Computed values

ordered Mg0.4Cd0.6Te [C2, #5] by PET-OMAD-S (machine-learned potential) -> volume 33.9 Å³/atom
ordered Hg0.25Cd0.75Te [Cm, #8] by GGA-PBEsol -> volume 34.3 Å³/atom
Pd2Si [P4/nmm, #129] by r²SCAN -> volume 14.6 Å³/atom; vs measured: Pd2Si (P-62m): volume = 13.94 Å³/atom (diffraction)
Ge4SSe2Te [Pm, #6] by r2SCAN+rVV10 -> volume 24.3 Å³/atom
GaCu3Zr2 [Fmmm, #69] by r²SCAN -> volume 15.8 Å³/atom
Ga2Ni5Pt2 [C2/m, #12] by PET-OMat-S (machine-learned potential) -> volume 12.6 Å³/atom
GaAl5Cu2Ir8 [Amm2, #38] by PET-OMAD-S (machine-learned potential) -> volume 13.2 Å³/atom
Zr2Ni2Sb [P4/mbm] by GGA-PBEsol -> volume 16.8 Å³/atom